{"compound": "SrHfPt₂", "space_group": "Amm2, No. 38", "method": "GGA-PBE", "density of states within about 0.2 eV of the Fermi level [states/eV per atom]": 0.506, "mean Fermi velocity [10⁵ m/s]": 4.622}
{"compound": "bcc Au", "method": "GGA-PBE", "volume [Å³ per atom]": 18, "measured": "Au (Fm-3m): volume = 16.96 Å³/atom (diffraction)"}
{"compound": "ZrS₂", "system": "two-dimensional (2D) nanosheet", "method": "GGA-PBEsol", "mean in-plane Young's modulus of the sheet [N/m]": 75.50}
{"compound": "Mo₂S₃Se", "system": "two-dimensional (2D) nanosheet, -2.4% in-plane biaxial strain", "method": "PET-OMat-S (machine-learned potential)", "energy relative to the unstrained cell [meV/atom]": 15.53, "mean in-plane stress, positive in tension [N/m]": -3.559}
{"compound": "MnZn₃SeTe₃", "space_group": "Amm2, No. 38", "system": "P = 4 GPa", "method": "BLYP", "net moment [μB per atom]": 0.6}
{"compound": "Cd₃SeTe₂", "space_group": "Imm2, No. 44", "method": "bond-order (force field)", "volume [Å³ per atom]": 32}
{"compound": "AlSb", "space_group": "P4/mmm", "method": "WC", "remark": "doubtful", "density of states within about 0.2 eV of the Fermi level [states/eV per atom]": 0.492, "mean Fermi velocity [10⁵ m/s]": 9.331}
{"compound": "BaSnF₆", "space_group": "R3̄, No. 148", "system": "(0001)-plane biaxial strain: +1.5%, cell clamped out of plane", "method": "r²SCAN", "energy relative to the unstrained cell [meV/atom]": 1.026, "mean in-plane stress, positive in tension [GPa]": 1.440}
{"compound": "SnBr2", "system": "sheet", "method": "MS2", "electron affinity [eV]": 4.1}
{"compound": "Mg₂ZnTe₃", "space_group": "I4̄m2, No. 119", "method": "HSE06@PBE", "calculated smallest direct gap [eV]": 2.627}
{"compound": "Ir₂PtNiSi₄", "space_group": "Pm, No. 6", "system": "+1.2% strain applied along the [100] axis", "method": "PET-OMat-S (machine-learned potential)", "volume [Å³ per atom]": 14}
{"compound": "Cd4Zn4STe7", "space_group": "Cm", "system": "+2% biaxial strain in the (100) plane, other dimensions held", "method": "Stillinger-Weber (force field)", "energy relative to the unstrained cell [meV/atom]": 8.740, "mean in-plane stress, positive in tension [GPa]": 2.277}